DFT-r2SCAN predicts that Mo<sub>2</sub>VSi<sub>2</sub> (P4/mbm) (biaxial ε<sub>∥</sub> = +1.2%, (001) plane) has a lattice constant a of 6.534 Å, a lattice constant c of 3.291 Å, a density of 7.069 g/cm³, a mean distance to the nearest neighbour of 2.492 Å, a shortest distance from V to its first shell of neighbours of 2.549 Å and a longest distance from V to its first shell of neighbours of 2.549 Å.
r²SCAN+D3(BJ) predicts that ordered GaSe<sub>0.75</sub>S<sub>0.25</sub> (P6<sub>3</sub>mc) (-2.4% axial strain in the [1-100] direction) has a lattice constant a of 3.651 Å, a density of 4.859 g/cm³, a mean distance to the nearest neighbour of 2.405 Å, a shortest distance from Se to its first shell of neighbours of 2.425 Å, a longest distance from Se to its first shell of neighbours of 2.440 Å and a mean transverse strain of 0.510 %.
rVV10 gives C14H8AuP6O2 (P-1) (at 3 GPa) a lattice constant a of 4.537 Å, a lattice constant b of 6.375 Å, a lattice constant c of 13.17 Å, a density of 2.776 g/cm³, a mean distance to the nearest neighbour of 1.314 Å and a mean distance from the Au site to its 4 nearest neighbours of 2.396 Å.
DFT-r2SCAN gives FeZnPb<sub>2</sub>O<sub>6</sub> (R3) (-1.5% axial strain in the [0001] direction) a lattice constant a of 5.499 Å, a lattice constant c of 14.27 Å, a density of 8.421 g/cm³, a mean distance to the nearest neighbour of 2.053 Å, a shortest distance from O to its first shell of neighbours of 1.996 Å and a longest distance from O to its first shell of neighbours of 2.428 Å.
DFT-r2SCAN predicts that Ca2CoCuN2 (Pmmm) has a lattice constant a of 3.545 Å, a lattice constant b of 3.704 Å, a lattice constant c of 6.909 Å, a density of 4.221 g/cm³ and a mean distance to the nearest neighbour of 2.030 Å.
DFT-r2SCAN gives HfCuZn (P-62m) a lattice constant a of 6.809 Å, a lattice constant c of 3.489 Å, a density of 10.93 g/cm³ and a mean distance to the nearest neighbour of 2.571 Å.
r²SCAN+D3(BJ) gives C<sub>4</sub>H<sub>6</sub>I<sub>2</sub>N<sub>2</sub>Zn (Cmcm) (P = 2 GPa) a lattice constant a of 8.257 Å, a lattice constant b of 10.44 Å, a lattice constant c of 10.18 Å, a density of 3.037 g/cm³, a mean distance to the nearest neighbour of 1.353 Å and a shortest distance from H to its first shell of neighbours of 1.084 Å. Experimentally, C4H6I2N2Zn (Cmcm) has a = 8.705, b = 11.391, c = 10.512 Å (220 K, diffraction, on the paper's own axes).
DFT-r2SCAN gives MoAs<sub>2</sub> (Cmc2<sub>1</sub>) (biaxial ε<sub>∥</sub> = -1%, (001) plane) a lattice constant a of 3.243 Å, a lattice constant b of 11.65 Å, a lattice constant c of 5.361 Å, a density of 8.059 g/cm³, a mean distance to the nearest neighbour of 2.458 Å and a shortest distance from As to its first shell of neighbours of 2.401 Å.
DFT-r2SCAN predicts that Ba<sub>2</sub>SrRu<sub>3</sub>O<sub>9</sub> (R-3m) has a lattice constant a of 5.696 Å, a lattice constant c of 21.52 Å, a density of 6.669 g/cm³, a mean distance to the nearest neighbour of 2.155 Å, a shortest distance from Sr to its first shell of neighbours of 2.848 Å and a longest distance from Sr to its first shell of neighbours of 2.885 Å.
DFT-r2SCAN gives V3W (Immm) a lattice constant a of 3.043 Å, a lattice constant b of 4.307 Å, a lattice constant c of 8.522 Å, a density of 10.01 g/cm³ and a mean distance to the nearest neighbour of 2.613 Å.
PBE+U predicts that GdPd<sub>2</sub>Sn<sub>3</sub> (Pbcm) has a lattice constant a of 13.99 Å, a lattice constant b of 6.292 Å and a lattice constant c of 6.149 Å.
r²SCAN+D3(BJ) predicts that SnPt3Te8 (P-3m1) (+1% biaxial strain in the (0001) plane) has a lattice constant a of 4.109 Å, a lattice constant c of 21.61 Å, a density of 9.064 g/cm³, a mean distance to the nearest neighbour of 2.781 Å, a shortest distance from Te to its first shell of neighbours of 2.707 Å and a longest distance from Te to its first shell of neighbours of 3.463 Å.